Calculations on BaHF (F-43m, no. 216) with r2SCAN yield an atomic volume of 20.2 Å³/atom.
Calculations on Sn<sub>2</sub>CaO<sub>5</sub> (Cmcm, no. 63) with r2SCAN yield an atomic volume of 14.2 Å³/atom.
With r2SCAN, we obtain for Ra<sub>2</sub>P (Pnma, no. 62) an atomic volume of 52.7 Å³/atom.
Calculations on PbPtRh<sub>3</sub>Sb<sub>3</sub> (P3m1, no. 156) with PBEsol yield an atomic volume of 19.5 Å³/atom.
With r2SCAN, we obtain for rhombohedral perovskite CuLaO<sub>3</sub> an atomic volume of 11.5 Å³/atom. Experiment gives it a volume of 11.54 Å³/atom (diffraction).
With r2SCAN, we obtain for PtLaGe<sub>3</sub> (I4mm, no. 107) an atomic volume of 20.3 Å³/atom.
Calculations on GaRhTi (F-43m, no. 216) with r2SCAN yield an atomic volume of 17.3 Å³/atom.
Calculations on ZrMoO2(PO4)2 (P4/n) with r²SCAN+rVV10 yield an atomic volume of 11.8 Å³/atom.
With r2SCAN, we obtain for Cu<sub>2</sub>SrTe<sub>2</sub> (Pnma, no. 62) an atomic volume of 24.6 Å³/atom.
Calculations on Al<sub>2</sub>PdMg (Cmcm, no. 63) (spin-restricted) with r2SCAN yield an atomic volume of 17.2 Å³/atom.
With r2SCAN, we obtain for Ga<sub>2</sub>ZnMo (I4/mmm, no. 139) an atomic volume of 14.6 Å³/atom.
With r2SCAN, we obtain for As2P2S4 (P21/c) an atomic volume of 26.7 Å³/atom.
Calculations on Zr<sub>2</sub>SiAsSe<sub>2</sub> (P-4m2, no. 115) with r²SCAN+rVV10 yield an atomic volume of 19.0 Å³/atom.
With r²SCAN+rVV10, we obtain for Mg2ZnCl6 (P-31m) an atomic volume of 21.7 Å³/atom.
Calculations on Tb2TcIn (Fm-3m) with r²SCAN+rVV10 yield an atomic volume of 22.9 Å³/atom.
Calculations on Zr<sub>2</sub>SbN (P6<sub>3</sub>/mmc, no. 194) with r2SCAN yield an atomic volume of 17.5 Å³/atom.
Calculations on AuKTe (Cmcm, no. 63) with r²SCAN+rVV10 yield an atomic volume of 33.7 Å³/atom. Experimentally, AuKTe (P63/mmc) has a volume of 30.36 Å³/atom (diffraction).
With r2SCAN, we obtain for Rh<sub>2</sub>Ni<sub>3</sub>La (Cmmm, no. 65) an atomic volume of 15.2 Å³/atom.
With r²SCAN+rVV10, we obtain for Cr<sub>2</sub>CsNS<sub>2</sub> (Pmm2, no. 25) an atomic volume of 18.9 Å³/atom.
With r2SCAN, we obtain for ZrCaSe<sub>2</sub> (R-3m, no. 166) an atomic volume of 22.6 Å³/atom.
Calculations on Be<sub>5</sub>Ni<sub>6</sub>Si<sub>4</sub> (P-3m1, no. 164) with PBEsol yield an atomic volume of 10.7 Å³/atom.
Calculations on GeF2 (Pnma) with r²SCAN+D4 yield an atomic volume of 15.8 Å³/atom. Experimentally, GeF2 (P212121) has a volume of 16.73 Å³/atom (diffraction).
With HSE06, we obtain for BeLi<sub>4</sub>P<sub>2</sub> (P-4m2, no. 115) an atomic volume of 12.5 Å³/atom.
Calculations on BiSbAs<sub>2</sub>O<sub>8</sub> (Pm, no. 6) with r2SCAN yield an atomic volume of 14.9 Å³/atom.